Cs6Na3Ir3O2Cl16 (P-1), far pair by optPBE-vdW → cell spin magnetic moment 2.001 μB, maximum local spin moment 0.419 μB
LaNbO$_4$ (P2/c, no. 13), neutral vacant niobium site, 24-atom supercell by PBEsol → average outward relaxation of the first-neighbor shell around the defect 0.382 Å, maximum host-atom displacement 0.952 Å
Ir$_2$PdGa$_3$ (P4/mmm, no. 123), (101) face, t$_{film}$ = 8.4 Å by r2SCAN+SOC → work function 4.35 eV
LaPtGa$_2$Al (Imm2, no. 44), (100) face, t$_{film}$ = 12.8 Å by HSE06 → work function 4.00 eV
Ti$_{16}$Nb$_4$C$_{15}$N (Cm, no. 8) by r2SCAN → DOS within ~0.4 eV of E$_F$ 0.361 states/eV per atom
HfSeTe (Pm, no. 6), antimony on the selenium site (site 2 of 4), 1-in-8 replacement by r2SCAN+D3(BJ) → DOS within ~0.4 eV of E$_F$ 0.197 states/eV per atom
Ir (C2/m, no. 12), neutral nitrogen in an interstitial position, 27-atom host supercell, chemical potentials taken from the elemental phases by PET-OMAD-S (machine-learned potential) → formation enthalpy 3.32 eV
BiSeO (I4/mmm, no. 139), nitrogen on the oxygen site, 1-in-10 replacement by r2SCAN → a 4.004 Å, lattice parameter c 15.64 Å, average of the 4 shortest interatomic distances from the doping site 2.286 Å, relative change in volume per atom 1.138 %
Hg$_2$Zn$_2$S$_3$Se (Pm, no. 6), neutral vacant sulfur site (site 2 of 3), 32-atom supercell by revPBE0 → computed largest energy gap near the Fermi level 2.450 eV, computed HOMO-LUMO energy gap ΔE$_{HL}$ 2.450 eV
TaMoTe4, sheet by r2SCAN → a 3.382 Å, lattice parameter b 6.526 Å, thickness between the outermost atoms 4.234 Å
Cs2MoOBr5 (I4mm), (100) surface, 3.7 Å film by HSE06 → magnetic moment per atom 0.11 Bohr magnetons per atom
MgPbSe2 (C2/m), S substituting for Se (next to 3 Mg and 3 Pb), 1 in 16 by PBEsol (remark: doubtful: it relaxed to a cell whose proportions differ from the given one's by over 8%) → energy of substitution -0.20 eV
wurtzite-stannite Cu$_2$CdSiS$_4$, antimony on the cadmium site, 1-in-4 replacement by r2SCAN → energy of substitution 2.71 eV
Au4Si (C2221), (100) surface, 11.7 Å film by MACE-MPA-0 (machine-learned potential) (remark: doubtful) → E$_{surf}$ 0.79 J m-2
FeCo$_2$SiGe (Pmma, no. 51) by optB86b-vdW (remark: doubtful: it includes the strain energy of another functional's geometry) → enthalpy of mixing ΔH$_{mix}$ from the Pmma end members FeCo$_2$Ge$_2$ and FeCo$_2$Si$_2$ 14.14 meV per atom
rock salt HgPo by PET-MAD-S 1.6 (machine-learned potential) → volume per atom 30.4 Å³ per atom; vs experimental value: volume 30.52 Å³/atom (diffraction)
HfTa4C5 (I4/m) by LDA (remark: doubtful: it includes the strain energy of another functional's geometry) → ΔE$_f$ -0.80 eV/atom
SrMg$_4$Pd$_2$ (P4$_2$/mnm, no. 136), nickel on the palladium site, 1-in-8 replacement by HSE06 → energy of substitution 1.70 eV
Sr$_2$IrGa$_2$ (C2/m, no. 12), neutral vacant gallium site (9-fold site), 30-atom host supercell, chemical potentials taken from the elemental phases by PET-OMat-S (machine-learned potential) → formation enthalpy 1.19 eV
Hf$_2$CSi (P6$_3$/mmc, no. 194), neutral interstitial hafnium, 32-atom supercell by PBEsol (remark: doubtful: the result may have an error that comes from the set-up or the analysis) → maximum host-atom displacement 2.429 Å
BaRuPtO$_6$ (P312, no. 149), (11-20) face, t$_{film}$ = 5.3 Å by optB88-vdW → magnetic moment per atom 0.00 Bohr magnetons per atom
Cu2ZnSnS4 (I-4) by r2SCAN → a 5.416 Å, lattice parameter c 10.82 Å; vs experimental value: a = 5.425, c = 10.867 Å (powder X-ray diffraction)
HfTaW2Si2 (Fmm2), Ti substituting for W, 8.33% Ti by r2SCAN → a 5.053 Å, lattice parameter b 8.738 Å, lattice parameter c 8.513 Å, average of the 15 shortest interatomic distances from the doping site 3.001 Å, relative change in volume per atom 0.312 %
TaNb$_3$V$_2$C$_3$ (P3m1, no. 156), neutral vacant tantalum site, 36-atom host supercell, chemical potentials taken from the elemental phases by r2SCAN → formation enthalpy 4.89 eV